formula	symmetry	system	measured	method	computed E_gap [eV]
(10-11)-oriented hcp nickel surface	-	3.7 Å film	bulk Ni (Fm-3m): band gap = 0 eV (a metal, no gap)	r²SCAN	0.00
TaRuAu	I4mm	-	-	LDA	0.00
Zr2AlC	R-3m	-	-	HSEsol	0.00
(100)-oriented dicopper tin trisulfide surface	Cmc21	5.7 Å film	-	HSE06	1.90
(001)-oriented Ba3Pd2Zn4 surface	C2/m	8.8 Å film	-	PBEsol	0.00
HfTiS4	P21	(100) surface, 11.6 Å film	-	GW (G0W0 from r2SCAN)	1.67
(001)-oriented MoAl surface	Fd-3m	6.2 Å film	-	HSE06	0.00
KInI3	R3	-	-	HISS+SOC	1.52
Mg3Y2Au4	P-3m1	-	-	HSE06	0.00
CaHg2	P6/mmm	(11-20) surface, 9.8 Å film	-	r2SCAN+D3(BJ)-ATM+SOC	0.00
Mg3Ga	P-6m2	-	-	PBEsol	0.00
NaNi2In2	P-1	-	-	HSE06	0.00